Simulation summary

Pb3HgTe4 (space group R3m) by PBEsol -> electron effective mass 0.11 m_e
K2CuSbBr6 (space group Fm-3m) by HSE03 -> calculated band gap 0.9 eV
Cu (space group Fm-3m) by r2SCAN -> elastic constant C44 91.70 GPa, Poisson's ratio (Hill average) 0.343, longitudinal speed of sound in a polycrystal 5.102 km/s, transverse speed of sound in a polycrystal 2.494 km/s, elastic Debye temperature 369.8 K [experimental value: C44 = 75.4 GPa (cubic, single crystal, 298 K), Poisson's ratio = 0.34 (fcc, 293 K), longitudinal speed of sound = 5.01 km/s (approximate), transverse speed of sound = 2320 m/s (A1 (fcc)), Debye temperature = 344 K (calorimetric, limit T to 0 K)]
BaSnHf2O6 (space group P4/mmm) by PBE (remark: doubtful) -> calculated band gap 3.1 eV
ScIn3O6 (space group R3), (0001) in-plane biaxial strain of -0.8% by PBE -> lattice constant a 5.465 Å, lattice constant c 14.79 Å, density 6.322 g/cm³, mean distance to the nearest neighbour 2.114 Å, shortest distance from Sc to its first shell of neighbours 2.077 Å, longest distance from Sc to its first shell of neighbours 2.203 Å
Bi3SbSeTe5 (space group Pm), uniaxial [100] strain of -0.8% by PBE+D3(BJ) -> energy relative to the unstrained cell 0.318 meV/atom, uniaxial stress, positive in tension -0.385 GPa
Co4Zr3Ge6 (space group I4/mmm) by PBE -> lattice constant a 3.816 Å, lattice constant c 27.98 Å
WTaSe3Te (space group P3m1), uniaxial [11-20] strain of -1.6% by optB86b-vdW -> density of states within about 0.2 eV of the Fermi level 0.652 states/eV per atom
GaN (space group P63/mmc), at 10 GPa by PET-OMAD-S (machine-learned potential) -> lowest optical phonon at the zone centre (negative if imaginary) -308.1 cm⁻¹
GeTaCSn (space group Pmm2) by PBEsol -> formation energy 0.6 eV/atom
Pd2Ni6GeSi7 (space group Pm), -1.5% uniaxial strain along [010] by MACE-MPA-0 (machine-learned potential) -> volume 13 Å³/atom
Hf6CoBi2 (space group P-62m), (0001) in-plane biaxial strain of -3% by PET-OMAD-S (machine-learned potential) -> energy relative to the unstrained cell 19.03 meV/atom, mean in-plane stress, positive in tension -4.839 GPa
Ba2NaRuO6 (space group Fm-3m) by r2SCAN -> calculated band gap 0.0 eV
PtFe (space group Pm-3m), at 7.5 GPa by PBE -> volume 14 Å³/atom [experimental value: PtFe (P4/mmm) at ambient pressure: volume = 13.70 Å³/atom (diffraction)]
ordered Hf0.4Ti0.6N (space group R-3m), uniaxial [0001] strain of +2% by PBEsol -> volume 10 Å³/atom
Sn4Pb4C5Ge3 (space group P3m1) by PET-OMat-S (machine-learned potential) (remark: doubtful: it includes the strain energy of another functional's geometry) -> formation energy 0.9 eV/atom
HgGeSe3, 2D slab by r2SCAN -> density of states within about 0.2 eV of the Fermi level 0.451 states/eV per atom
NaPdVF6 (space group P31c) by PBE+U -> formation energy -2.6 eV/atom
ZrSe2 (space group Fm-3m) by PBE (remark: doubtful) -> density of states within about 0.2 eV of the Fermi level 0.481 states/eV per atom
calcium orthoplumbate (space group Pbam) by r2SCAN -> formation energy -2.4 eV/atom
Na14Co2O9 (space group P-3) by PBE+U -> lattice constant a 6.659 Å, lattice constant c 9.378 Å
K2MoCl6 (space group Fm-3m), +2.25% biaxial strain in the (111) plane by PBEsol -> lattice constant a 9.788 Å, density 2.743 g/cm³, mean distance to the nearest neighbour 2.599 Å, shortest distance from Mo to its first shell of neighbours 2.367 Å, longest distance from Mo to its first shell of neighbours 2.367 Å, strain normal to the (111) plane -1.445 % [experimental value: unstrained K2MoCl6 (K2PtCl6 type, Fm-3m): a = 9.85 Å]
zinc metastannate (space group P2/c), (001)-plane biaxial strain: -3%, cell clamped out of plane by PBEsol -> calculated band gap 0.0 eV [experimental value: unstrained ZnSnO3 (R-3): optical gap = 3.7 eV (at an unstated temperature, by optical absorption)]
RuCuAl2 (space group P4/mmm) by r2SCAN -> calculated band gap 0.0 eV